Calculated properties

Crystal & Space group & System & measured & Functional & Result \\
\hline
Sn2Ge2STe3 & Cm & (010) biaxial strain, ε = +1% & - & PBEsol0 & calculated energy gap 1.41 eV \\
GaN5O14 & I-4 & under 3 GPa & - & HSE06@PBE & calculated energy gap 4.19 eV \\
In3AlO6 & R3 & - & - & PBE0@PBE & calculated energy gap 4.05 eV \\
tantalum(V) oxide & Pmm2 & (001) biaxial strain, ε_∥ = +3.6%, ε_⊥ = 0 & unstrained Ta2O5 (Amm2): band gap 4.0 eV (powder, diffuse reflectance) & PBEsol & calculated direct gap E_g,dir 2.357 eV \\